Simulation summary

Measurements on Zn2GeO4 (R-3) find a bulk modulus of 117.8 GPa (powder, 295 K, synchrotron X-ray diffraction in a diamond anvil cell). When Zn2GeO4 (space group #91) is calculated with r²SCAN+rVV10, the bulk modulus is 192 GPa.

When Ga3Ni (space group #164) is calculated with r2SCAN, the bulk modulus is 93 GPa.

We ran r2SCAN on Ti6N5 (space group #193) and found that its bulk modulus is 240 GPa.

When CuKS (space group #62) is calculated with r²SCAN+rVV10, the bulk modulus is 20 GPa.